compound  symmetry  case  theory  remark  result  experiment
FeCoNi  I4mm  -  DFT-PBEsol  -  net magnetization 1.60 μB per atom  Fe0.333Co0.333Ni0.333 (alloy, Fm-3m): saturation moment per atom = 1.702 μB (5 K, SQUID magnetometry)
(010) Al$_{4}$As$_{3}$F$_{3}$ surface  Cm, No. 8  5.9 Å film  HSE06@PBE  -  ionization potential 6.03 eV  -
(100) o-HfO$_{2}$ surface  Pca2$_{1}$, No. 29  10.4 Å film  DFT-PBEsol  -  ionization potential 7.18 eV  -
(11$\bar{2}$0) hexagonal La$_{2}$O$_{2}$S surface  P$\bar{3}$m1, No. 164  8.0 Å film  WC  doubtful: it includes the strain energy of another functional's geometry  surface energy 1.07 J/m²  -